Calculated properties

According to HSE, barium metaantimonate (BaSb2O6) (P-31m) has a volume of 16 Å³ per atom. Experiment gives it a volume of 15.59 Å³/atom (294 K, diffraction).
At the r²SCAN level, Pt2CuGa (I4/mmm) shows a volume of 14 Å³ per atom.
According to r²SCAN, AgGaSnSe4 (I-4) has a volume of 27 Å³ per atom.
At the r²SCAN level, Pd4PtInSi (P4/mmm) shows a volume of 16 Å³ per atom.
At the r²SCAN level, TiMn (Pm-3m) shows a volume of 14 Å³ per atom.
At the r²SCAN level, CoBeAl (I4mm) shows a volume of 10 Å³ per atom.
According to r²SCAN, NaCdSb (Pnma) has a volume of 27 Å³ per atom.
At the r²SCAN level, Sr2PdSiC6 (P-6m2) shows a volume of 15 Å³ per atom.
According to r²SCAN+rVV10, Ba4Nb2O9 (P63/m) has a volume of 17 Å³ per atom.
At the r²SCAN+rVV10 level, TlTh2Te6 (Immm) shows a volume of 35 Å³ per atom.
At the GGA-PBEsol level, Li3Pd2 (R-3m) shows a volume of 13 Å³ per atom.
At the r²SCAN level, LaZnIn3 (I4mm) shows a volume of 25 Å³ per atom.